Formula, Space group, System, Functional, Result, experimental value
tetragonal ZnAl2SiSb4, "I-42m, tetragonal", -, HSE06+D3, formation energy -0.07 eV/atom, -
LuCuTe2, P2/m, -, r²SCAN, magnetic moment 0.00 μB/atom, -
orthorhombic Y2Cu2O5, "Pna21, orthorhombic", -, HSE, computed least direct gap 3.63 eV, -
orthorhombic Ti2CuAlB5, "Cmcm, orthorhombic", -, r²SCAN, bulk modulus 223 GPa, -
cubic Mg2HfSe4, "Fd-3m, cubic", -, r2SCAN+rVV10, magnetic moment 0.00 μB/atom, -
orthorhombic RbCa2InI6, "Pmn21, orthorhombic", -, HSE, computed band gap 3.83 eV, -
GdVC2, P63/mmc, -, r²SCAN, lead of parallel spins over the best other order 23 meV per magnetic atom, -
K3Ta3O6(BO3)2, P-62m, -, r²SCAN, bulk modulus 166 GPa, -
rhombohedral CaThTe2, "R3m, rhombohedral", -, HSEsol, magnetic moment 0.00 μB/atom, -
monoclinic Cs2SrCaBr6, "C2/m, monoclinic", -, HSE, computed least direct gap 5.77 eV, -
tetragonal CsYb2Br5, "I4/mcm, tetragonal", -, r2SCAN+rVV10, magnetic moment 0.00 μB/atom, -
triclinic FeSi4P4, "P1, triclinic", -, r2SCAN+rVV10, computed band gap 1.28 eV, "band gap = 1.18 eV (powder, diffuse reflectance)"
Tl2ThF6, P-62m, -, r2SCAN+rVV10, volume 17.1 Å³/atom, -
Ti6Mn7H2, C2, "double counting: fixed, kelvin: 600", "PBEsol+DMFT at 600 K with a fixed double counting, paramagnetic", "paramagnet's gap by DMFT 0.0 eV; mass enhancement by DMFT 1.8; electronic heat capacity coefficient γ by DMFT, per formula unit 75.3 mJ/(mol K²); paramagnet's largest lasting local moment along one axis by DMFT 1.0 μB; largest instantaneous local moment along one axis by DMFT 2.37 μB", -
triclinic NaMg3AlS5, "P1, triclinic", -, r2SCAN+rVV10, volume 17.7 Å³/atom, -
Ge2RuI6, C2/m, -, r2SCAN+rVV10, volume 33.9 Å³/atom, -